Calculated properties

LaVO4 (lanthanum vanadate) (I41/a) / GW (G0W0@r2SCAN) / calculated E_g: 5.06 eV [expt.: LaVO4 (P21/c): optical gap 3.4 eV (roughly, from a Tauc plot that assumes an indirect gap, at room temperature, by diffuse reflectance, on a polycrystal)]
La4GePTe2 (Imma), Imma-ordered, unlike-pair fraction 46% / HSE06 / calculated E_g: 0.00 eV
MnGe2 (P4/mmm), FM / r2SCAN / calculated E_g: 0.00 eV
Ba2GeSe2S2 (P21/m) / HSE06 / calculated E_g: 2.84 eV
Li10SiP2S12 (P42mc) / r2SCAN+SOC / calculated E_g: 2.82 eV
MoNbTi2Se8 (Cm), ε_biax = +1.5% in the (100) plane / HSE06 / calculated E_g: 0.00 eV
SnZrS2Te2 (P-3m1) / HSE06 / calculated E_g: 0.00 eV
Pd6SbTe2 (I4mm), ε_biax = -0.5% in the (001) plane / HSE06 / calculated E_g: 0.00 eV
LiNGeO (R-3) / r2SCAN / calculated E_g: 1.73 eV
BaMg2Si2O7 (C2/c), +1.5% biaxial strain in the (001) plane / PBEsol / calculated E_g: 4.54 eV
SnSr3S (Pm-3m) / HSE06 / calculated E_g: 0.41 eV
ZrSrSb2 (R-3m), keeping the SrTiSb2 lattice / r2SCAN / calculated E_g: 0.00 eV
Ag2AlInSTe3 (P1) / SOGGA11-X / calculated E_g: 3.24 eV
CaAl2P2 (R-3m), on the lattice of CaAl2As2 / N12 (remark: doubtful: the gap is so narrow that the bands may be crossed or inverted) / calculated E_g: 0.12 eV
C2H6Zn (P21/c), at 2 GPa / GW (G0W0@r2SCAN) / calculated E_g: 6.31 eV
In2Ga2PAs3 (F-43m) / SCAN0 / calculated E_g: 1.68 eV